First-principles data

Ga₂MoHf₂ (P4/mbm); PBEsol; formation energy from the elements -0.41 eV/atom
PbPd₅As (P4/mmm), -1.6% biaxial strain in the (001) plane; AM05 (remark: doubtful); electronic density of states near the Fermi level (within about 0.2 eV) 0.368 states/eV per atom
Al₂Ir₂FeMnNb₂ (P4̄m2), +1.5% biaxial strain in the (001) plane; PBEsol+SOC; magnetization M 0.11 μB/atom
TlScS₂ (R3̄m); HSE06; theoretical bandgap 1.30 eV [expt.: TlScS2 (P63/mmc): band gap 1.51 eV (optical)]
Ag3ClI2 (Imm2); PBEsol; average electron effective mass 0.18 m0
InMn₂CuS₄ (I4̄2m), on the lattice of CuMn2InSe4; r2SCAN+rVV10; magnetization M 0.00 μB/atom
hexagonal close-packed W; vdW-DF2; cell volume per atom 17.5 Å³ per atom [expt.: W (Im-3m): volume 15.85 Å³/atom (298 K, diffraction)]
LN-type SnZnO₃, -0.75% biaxial strain in the (11-20) plane; rigid-ion Morse (force field); cell volume per atom 10.9 Å³ per atom
Ni₄VHf₃ (P4/mmm); PBEsol; B_0 168 GPa
tetragonal GaAgS₂, +3.6% biaxial strain in the (100) plane, other dimensions held; r2SCAN0; onset energy of strong light absorption (abs. coeff. 10/μm) 4.016 eV; optical reflectance for 589 nm light 16.47 %; refractive index at 589 nm 2.366; extinction coefficient κ (λ = 589 nm) 0.000; refractive index at 193 nm 2.791; extinction coefficient κ (λ = 193 nm) 0.988 [expt.: unstrained GaAgS2 (chalcopyrite, I-42d): refractive index 2.4]
K₃SF (Pm3̄m); WC; m_h* (harmonic average over directions) 0.979 m0
VBaBr₆ (R3̄); GAM (remark: doubtful: it relaxed to a cell whose proportions differ from the given one's by over 8%); cell volume per atom 33.5 Å³ per atom